compound & space group & system & measured & functional & remark & total magnetic moment per atom [μB per atom] \\
\hline
RuCo & R-3m & - & - & LDA (VWN) & not the ground state & 0.14 \\
Fe3P & I-4 & -0.5% uniaxial strain along [001] & unstrained Fe3P (I-4): saturation moment per atom = 1.381 μB (magnetization extrapolated to infinite field and 0 K) & DFT-PBEsol & - & 1.30 \\
CoPd & P3m1 & spins ferromagnetic & CoPd (phase not stated): saturation moment per atom = 1.16 μB & WC & - & 1.05 \\
WMoCo$_{5}$Ir & Amm2 & - & - & SCAN & - & 0.48 \\
GdAlPb & Cmcm & - & - & PBE+U & - & 0.00 \\
Fe$_{5}$Ni$_{2}$Pt & Pm & 6 GPa & - & DFT-r2SCAN & - & 1.97 \\
Mn$_{2}$Ir$_{4}$HgGe & R-3m & -1.5% (0001) biaxial strain & - & DFT-PBE & - & 1.01 \\
SmMn$_{2}$Si$_{2}$ & I4/mmm & (001)-plane biaxial strain: -3%, cell clamped out of plane & - & DFT-PBEsol & - & 1.71 \\